MnCuFe2Pt2Ni6 [I4mm]; DFT-r2SCAN; formation energy -0.10 eV/atom
CdHfO3 [R-3], +2.4% biaxial strain in the (10-10) plane; PET-OMAD-S (machine-learned potential); energy difference ΔE with respect to the unstrained lattice 8.489 meV per atom; average in-plane stress (tensile positive) 4.300 GPa
L21 MnFe2Ga; DFT-r2SCAN (remark: not the ground state; without LO-TO splitting); highest-frequency Γ mode without LO–TO splitting 276 1/cm
Ti4Fe [I4/m]; DFT-r2SCAN; lattice parameter a 7.148 Å; lattice parameter c 2.999 Å; theoretical density 5.360 g/cm3; mean NN distance 2.551 Å; shortest center-to-vertex distance in the Ti coordination polyhedron 2.551 Å; maximum first-shell bond length around titanium 2.999 Å
1T-VS2, uniaxially strained by +2.4% along [11-20], zero transverse strain; HSE06+D3(BJ) (remark: without LO-TO splitting); highest-frequency Γ mode without LO–TO splitting 435 1/cm [observed: unstrained VS2 (P-3m1): highest zone-centre phonon 390 cm⁻¹ (powder, 5 K, far-infrared absorption in a CsI pellet)]
LuZr2NbO8 [I-4]; DFT-PBEsol; ε(0) 35.6
Sc3AlGeO8 [Cm]; optPBE-vdW; electron band mass 0.81 m_0
H4NiO2Br2 [C2/m]; DFT-HSE06; highest spin moment of any atom 1.682 Bohr magnetons
HgCd4SeTe4 [R3m], +1.5% biaxial strain parallel to (0001); DFT-HSE06; calculated VBM–CBM gap 0.78 eV
La2NiInC [P4/mmm]; PET-OMat-S (machine-learned potential); formation energy -0.30 eV/atom
ScAu2Cd [Fm-3m], in the unit cell of CeAu2Cd; HSE12s; calculated VBM–CBM gap 0.00 eV
Ti2VAu [P4/mmm]; mBEEF (remark: doubtful: the average over energy may be far from the value at the Fermi level itself, and can even change the other way); electronic DOS in a window of about ±0.2 eV centered on the Fermi energy 1.048 states/eV per atom
Sc4PdNi2Cu [R-3m], +0.5% biaxial strain parallel to (10-10); DFT-r2SCAN (remark: without LO-TO splitting); highest-frequency Γ mode without LO–TO splitting 259 1/cm
Pd2Cd3 [P-3m1]; HISS; volume 19.9 Å^3/atom
Rb2AgRhH6 [P-3m1], (0001) biaxial strain, ε∥ = -4.5%, ε⊥ = 0; DFT-r2SCAN; ε(0) 7.5
IrCu2 [P-3m1]; HISS; lowest zone-center optical phonon frequency (negative if imaginary) 89.81 1/cm
HfSSe [P3m1]; rVV10 (remark: without LO-TO splitting); highest-frequency Γ mode without LO–TO splitting 308 1/cm
Zr3IrRhNiAl3 [P-6]; PET-OMat-S (machine-learned potential); volume 16.9 Å^3/atom
Al2Te5 [I4/m]; DFT-r2SCAN; formation energy -0.40 eV/atom
K2SnZn2Te4 [C2/m]; SCAN+rVV10 (remark: doubtful); electron band mass 0.41 m_0
CsNa2Au3 [P4/mmm]; DFT-r2SCAN; volume 26.3 Å^3/atom
Sr2NiAgSi6 [Amm2]; DFT-PBEsol; bulk modulus 88 GPa
Ti2VSn [Ama2]; DFT-r2SCAN; volume 16.9 Å^3/atom
BaAl2Ga2 [I4/mmm]; DFT-HSE06; formation energy -0.43 eV/atom
Cu2MoBr6 [R-3], -2.4% biaxial strain parallel to (0001); r²SCAN+D3(BJ); magnetization M 0.22 μB/atom
RbAgS [P63/mmc]; DFT-PBEsol (remark: doubtful: the gap is so narrow that the bands may be inverted); electron band mass 0.07 m_0
HfO2 [P42/nmc]; DFT-PBEsol (remark: doubtful: two programs disagree under PBEsol); directionally averaged lattice thermal conductivity κL at room temperature 4.706 W/m-K; 300 K lattice thermal conductivity (LTC) transverse to the c axis 5.059 W/m-K; Tr(κL)/3 at room temperature with zero isotopic mass variance 4.710 W/m-K [observed: HfO2 (phase not stated): thermal conductivity 1.67 W/(m K) (311 K), thermal conductivity 1.73 W/(m K) (ceramic)]
Ag2Te2Se [C2/m]; DFT-HSE06 (remark: without LO-TO splitting); highest-frequency Γ mode without LO–TO splitting 201 1/cm
NaCl-type SrO, +0.8% biaxial strain parallel to (001); DFT-PBEsol; lowest zone-center optical phonon frequency (negative if imaginary) 188.0 1/cm; mean electronic dielectric constant ε∞ 3.880; n_avg (long-wavelength limit, mean over directions) 1.970; ne − no 0.002 [observed: unstrained SrO (rock salt, Fm-3m): electronic permittivity 3.3; unstrained SrO (rock-salt, Fm-3m): refractive index 1.88 (at 535 nm)]
AgNa2BiBr6 [R3]; DFT-PBEsol (remark: without LO-TO splitting); highest-frequency Γ mode without LO–TO splitting 159 1/cm
NbNO [C2/m]; DFT-PBEsol; volume 13.4 Å^3/atom [observed: NbNO (P21/c): volume 10.65 Å³/atom (diffraction)]
cubic spinel CdIn2O4; r²SCAN+D3(BJ); lowest zone-center optical phonon frequency (negative if imaginary) 85.66 1/cm; mean electronic dielectric constant ε∞ 4.351; n_avg (long-wavelength limit, mean over directions) 2.086; ne − no 0.000